Compound, Space group, Case, Theory, Remark, Result, observed
PdNiF6, R-3, +0.75% shear strain between [0001] and [11-20], HSE, -, lowest optical phonon at the zone centre (negative if imaginary) 138.1 cm⁻¹, -
NbV₂Mo₃, C2/m, -, r²SCAN, -, mean distance from the Mo site to its 12 nearest neighbours 2.839 Å, -
HgGa2Se4, P-42m, -, r²SCAN, without LO-TO splitting, top optical phonon 264 cm⁻¹, -
Ge₅HfN₈, R3̄m, -, GGA-PBEsol, -, lowest optical phonon at the zone centre (negative if imaginary) 77.36 cm⁻¹, -
HfSSe, P3m1, (0001)-plane biaxial strain: -3%, evGW@r2SCAN, -, calculated band gap 1.34 eV, -
orthorhombic cadmium diphosphide, -, -, GW (G0W0@PBE), -, calculated smallest direct gap 2.302 eV, "CdP2 (P43212): band gap = 2.02 eV (single crystal, 293 K)"
Ca₄H₆BrCl, C2/m, (010)-plane biaxial strain: +1.5%, r2SCAN+D3(BJ), -, volume 14.5 Å³ per atom, -
CsY2TlSe4, P-6m2, -0.5% uniaxial strain along [0001], r²SCAN, without LO-TO splitting, top optical phonon 228 cm⁻¹, -
SrCd₂PtPb, I4mm, -, MACE-MPA-0 (machine-learned potential), without LO-TO splitting, top optical phonon 112 cm⁻¹, -
ordered In₀.₂₅Ga₀.₂₅Al₀.₅N, R3m, (0001)-plane biaxial strain: -2.4%, GGA-PBEsol, -, calculated smallest direct gap 0.890 eV, -
silver aluminium selenide (AgAlSe₂), P3m1, "+1.5% uniaxial deformation along [11̄00], cell otherwise fixed", HSE, -, calculated band gap 1.83 eV, unstrained AgAlSe2 (I-42d): band gap = 2.55 eV
TiAgCu₄, F4̄3m, shear strain of +4.5% between the [001] and [110] directions, PET-OMat-S (machine-learned potential), -, lowest optical phonon at the zone centre (negative if imaginary) 84.12 cm⁻¹, -
barium stannate (BaSnO₃), C2/m, -, GGA-PBEsol, -, volume 16.5 Å³ per atom, BaSnO3 (Pm-3m): volume = 13.87 Å³/atom (diffraction)
PbTe3, P4/mmm, -, SevenNet-0 (machine-learned potential), -, volume 34.1 Å³ per atom, -
alpha-Zn2V2O7, C2/c, -1.5% uniaxial strain along [001], HSE, -, volume 13.4 Å³ per atom, unstrained Zn2V2O7 (C2/m): volume = 12.71 Å³/atom (diffraction)
Mg2Cd3S5, Imm2, +1% biaxial strain in the (100) plane, HSE, -, calculated band gap 2.67 eV, -
indium vanadate (InVO₄), F4̄3m, -, MS-PBEl, -, volume 27.0 Å³ per atom, InVO4 (Cmcm): volume = 13.53 Å³/atom (diffraction)
ordered Cd₀.₅Hg₀.₂₅Zn₀.₂₅S, Pmm2, -, PBEsol+D3(BJ)+U, -, mean electron mass 0.10 electron masses, -
MnNiP₄, P2/m, -, GGA-PBEsol, -, elastic Debye temperature 716.3 K, -
Ba3SiSe4O, R3m, -, GGA-PBEsol, -, volume 29.6 Å³ per atom, -
YLuTaAsO₈, I4̄m2, -, HSE, -, calculated band gap 5.88 eV, -
LaAlTa2O8, Cmmm, -, HSE, -, density 7.292 g/cm³; mean distance to the nearest neighbour 1.970 Å; lattice constant a 6.532 Å; lattice constant b 7.167 Å; lattice constant c 6.380 Å; mean distance from the La site to its 6 nearest neighbours 2.342 Å, -
Ta₂ZrSi₂C₅, P3m1, -, r2SCAN+SOC, -, volume 13.0 Å³ per atom, -
CsAgI2, P4/nmm, -, GGA-PBEsol, -, lowest optical phonon at the zone centre (negative if imaginary) 17.89 cm⁻¹; mean electronic relative permittivity 4.301; long-wavelength refractive index (mean over directions) 2.074; birefringence (extraordinary less ordinary index) -0.115, -
Ba₃Sr₃Te₂Se₄, C2, -, MACE-MPA-0+D3(BJ) (machine-learned potential), without LO-TO splitting, top optical phonon 140 cm⁻¹, -
Sc9Hf2Zr, Immm, -, vdW-DF-C09, -, density of states within about 0.4 eV of the Fermi level 1.570 states/eV per atom, -
ordered Au₄Sn₀.₅Si₀.₅, P4̄2m, -, PET-OMat-S (machine-learned potential), -, volume 20.2 Å³ per atom, -
HgHI, P1, -, r2SCAN50, -, calculated smallest direct gap 4.648 eV, -
ordered SrCd₂Al₀.₅In₀.₅Si, C2, constrained to the Sr₂Zn₄AlInSi₂ lattice, HSE12, -, calculated band gap 0.00 eV, -
Ba₆ZrSe₈, Fm3̄m, -, PET-OMAD-S+D3(BJ) (machine-learned potential), -, shear modulus (Hill average) 21.60 GPa; Young's modulus (Hill average) 54.74 GPa; elastic constant C11 91.41 GPa; elastic constant C12 13.14 GPa; elastic constant C44 14.18 GPa; highest zone-centre vibration of the computed cell 166.6 cm⁻¹, -
TaNbRu₃, Cmcm, -, LDA, -, volume 15.1 Å³ per atom, -
RbIrSe₂, R3̄m, -, WC, -, calculated band gap 0.81 eV, -